Sc2Te3 (Fddd): theory against experiment

### Volume
| source | value | notes |
|---|---|---|
| PET-OMat-S (machine-learned potential) | 30.4 Å³/atom | calculated |
| vdW-DF3-opt2 | 29.15 Å³/atom | calculated |
| PET-OMAD-S (machine-learned potential) | 28.54 Å³/atom | calculated |
| DFT (r2SCAN) | 30.36 Å³/atom | calculated |
| GAM | 32.17 Å³/atom | calculated |
| r2SCAN+rVV10 | 29.7 Å³/atom | calculated |
| MACE-MPA-0 (machine-learned potential) | 30.77 Å³/atom | calculated |
| hybrid DFT (HSE06) | 30.12 Å³/atom | calculated |
| vdW-DF2 | 32.84 Å³/atom | calculated |
| DFT-PBEsol | 28.46 Å³/atom | calculated |
| lab | 29.41 Å³/atom | 298 K, diffraction |